DFT results

## chalcopyrite GaAgSe2 [#122], -1.6% strain applied along the [100] axis
GGA-PBEsol results
mean atomic volume: 24.4 A^3/atom
experimental value: unstrained GaAgSe2 (I-42d): volume = 24.42 Å³/atom (diffraction)

## trigonal ZnCdMg2O4 [#156], P3m1 chemical order, 30% hetero-pairs
MACE-MPA-0+D3(BJ) (machine-learned potential) results
mean atomic volume: 13.0 A^3/atom

## trigonal Pt3Sn2Se10 [#164], constrained to the Ti2Pt3Se10 lattice
vdW-DF-C09 results
density of states within about 0.4 eV of the Fermi energy: 0.195 states/eV per atom

## TiMoSi2 [Pmmm]
PET-MAD-S 1.6 (machine-learned potential) results
VRH shear modulus G: 53.62 GPa
VRH-averaged elastic modulus E: 143.8 GPa
Poisson's ratio (Voigt–Reuss–Hill average): 0.341
isotropic aggregate V_P: 6.162 km s⁻¹
shear sound speed (polycrystalline): 3.027 km s⁻¹
Debye temperature (elastic): 418.1 K

## Ti3Ru2Al3 [Pmm2], -0.8% uniaxial strain along [100]
GGA-PBE results
net magnetization: 0.06 μ_B/atom

## MoW2Se6, nanosheet
HSE06@PBE results
electron affinity: 3.16 eV

## cubic InNaCs2Cl6 [#225], -0.8% equibiaxial strain in (001)
optB88-vdW results
effective mass of electrons: 0.44 m0

## CsRbSnF6 [P3m1]
GW (G0W0@PBE) results
calculated band gap: 9.31 eV